1. rhombohedral NaLaTe₂ [R3̄m]: DFT-HSE06 calculated band gap 2.11 eV
2. tetragonal Tl₂ICl [P4/mmm]: DD-RSH-CAM with spin-orbit coupling calculated band gap 1.84 eV
3. orthorhombic Zr(SeO₃)F₂ [Pnma]: DFT-HSE06 calculated band gap 5.79 eV
4. orthorhombic K₃NaHfTe₄ [Pnma]: DFT-HSE06 calculated band gap 3.05 eV
5. tetragonal YBrF [P4/nmm]: optB86b-vdW calculated band gap 0.00 eV
6. Sr2GaNbO6 [I4/m], start: r²SCAN: GW (G0W0@r²SCAN) calculated band gap 5.47 eV [measured: band gap = 3.8 eV (powder, diffuse reflectance)]
7. tetragonal KZnVO₄ [I4̄]: DFT-HSE06 calculated band gap 5.17 eV
8. cubic Mg₃AsH [Pm3̄m]: DFT-r2SCAN calculated band gap 0.00 eV
9. cubic strontium dihydride (SrH₂) [Fm3̄m]: r²SCAN+rVV10 calculated band gap 1.13 eV
10. cubic cadmium peroxide: DFT-HSE06 calculated band gap 3.17 eV
11. orthorhombic mercury dichloride (HgCl₂) [Pnma]: r²SCAN+rVV10 calculated band gap 3.16 eV [measured: band gap = 4.4 eV]
12. tetragonal BaBeCl₄ [I4₁/a]: r²SCAN+rVV10 calculated band gap 5.94 eV
13. trigonal NaGe₂H₂(OH) [P3̄m1]: r²SCAN+rVV10 calculated band gap 1.46 eV
14. rhombohedral copper chromium diselenide (CuCrSe₂) [R3m]: DFT-HSE06 calculated band gap 1.06 eV
15. monoclinic Li₂CuTaO₄ [C2/c]: DFT-HSE06 calculated band gap 3.58 eV
16. orthorhombic indium monobromide (InBr) [Cmcm]: DFT-HSE06 calculated band gap 1.21 eV [measured: band gap = 2.13 eV (an indirect exciton gap, at 2 K, by wavelength-modulated absorption, on a single crystal)]